DFT results

ZnS₂ in Pa-3, No. 205 by PBE+D3 => volume 17 Å³/atom
rock-salt MgS by vdW-DF2 => formation energy -1.6 eV/atom [measured: formation enthalpy -345.8 kJ/mol (298 K)]
Bi₂ZnB₂O₇ in Pba2, No. 32 by r2SCANh => volume 12 Å³/atom [measured: volume 12.13 Å³/atom (293 K, diffraction)]
Rb₂Cu₂TiS₄ in P4₂/mcm, No. 132 by revPBE => computed band gap 1.7 eV [measured: band gap 2.19 eV (optical absorption)]
monoclinic GeP in C2/m by HSE06+D3 => computed least direct gap 0.83 eV [measured: band gap 0.9 eV]
NaCl-type ThN by r2SCAN-L => volume 17 Å³/atom [measured: volume 17.01 Å³/atom (diffraction)]
InSb by revPBE => isotropic shear modulus 19.0 GPa, isotropic Young's modulus 48.0 GPa, isotropic Poisson's ratio 0.261, elastic constant C11 50.7 GPa, elastic constant C12 24.9 GPa, elastic constant C13 24.9 GPa [measured: shear modulus 22.1 GPa (isotropic average of measured elastic constants), Young's modulus 61.9 GPa (zincblende, isotropic polycrystal average), Poisson's ratio 0.27 (sphalerite), C11 67.2 GPa (zincblende, 298 K), C12 36.7 GPa (ZnS type, single crystal, adiabatic)]
tetragonal KO₂ in I4/mmm, No. 139 by PBE+D3 => volume 17 Å³/atom [measured: volume 18.16 Å³/atom (diffraction)]
chalcopyrite CuInS₂ in I-42d, No. 122 by r2SCAN+rVV10 => computed band gap 0.4 eV [measured: band gap 1.5 eV (chalcopyrite, 298 K)]
Na2In2GeS6 in Cc, on the r2SCAN+rVV10 structure by HSE => computed band gap 3.4 eV [measured: band gap 3.17 eV (powder, 298 K, UV-vis diffuse reflectance)]
Cr₃Si in Pm-3n, No. 223 by OFR2 => formation energy -0.3 eV/atom [measured: formation enthalpy -30 kcal/mol (298 K)]
Bi₂I₄O₁₃ in P2₁2₁2₁, No. 19, at the r2SCAN geometry by G0W0 and the Bethe-Salpeter equation, for the lowest exciton, which may be dark or indirect => computed optical gap 4.46 eV
Ti₂Ag in I4/mmm, No. 139 by PBE0 => lattice constant a 2.945 Å, lattice constant c 11.820 Å [measured: a = 2.96, c = 11.85 Å (MoSi2 type (C11b), converted to the accepted unit cell)]
SrTa2O6 in Pnma, on the r2SCAN structure by CAM-B3LYP => computed band gap 8.0 eV [measured: band gap 4.4 eV (orthorhombic)]
cubic PrH₂ by B3LYP => volume 15 Å³/atom [measured: volume 13.80 Å³/atom (diffraction)]
CuCd(SeO₃)₂ in P2₁/c, No. 14 by LAK => lattice constant a 7.597 Å, lattice constant b 10.525 Å, lattice constant c 7.387 Å, cell angle β 93.79 degrees